Simulation summary

Formula & Symmetry & System & Functional & Remark & Maximum zone-center phonon frequency (no LO-TO splitting) [cm-1] & experiment \\
\hline
InZnAs2 & P2/m & - & PET-OMat-S (machine-learned potential) & without LO-TO splitting & 205 & - \\
ZrPbSc2O6 & #146 & - & SevenNet-0 (machine-learned potential) & without LO-TO splitting & 620 & - \\
open-framework Si (Si24) & - & (010) in-plane biaxial strain of +1%, no out-of-plane cell relaxation & SevenNet-0 (machine-learned potential) & without LO-TO splitting & 417 & unstrained Si (Fd-3m): highest zone-centre phonon = 520.9 cm⁻¹ (Raman) \\
ordered ZnGePSb0.5As0.5 & #1 & (001)-plane biaxial strain: +0.8% & GGA-PBEsol & without LO-TO splitting & 357 & - \\
ordered Hf0.5Zr0.5GeO4 & #119 & (100)-plane biaxial strain: +0.8% & r²SCAN & without LO-TO splitting & 902 & - \\
inverse Heusler Mn2RuSn & F-43m & - & HSE & without LO-TO splitting & 237 & - \\
ZnK4Sb2 & #166 & (10-10)-plane biaxial strain: +2% & HSE & without LO-TO splitting & 270 & - \\
Sb2O3 & #14 & (010)-plane biaxial strain: -3.6% & HSE06+D3(BJ) & doubtful: it relaxed to a cell whose proportions differ from the given one's by over 8%; without LO-TO splitting & 712 & unstrained Sb2O3 (Pccn): highest zone-centre phonon = 683 cm⁻¹ (by Raman scattering) \\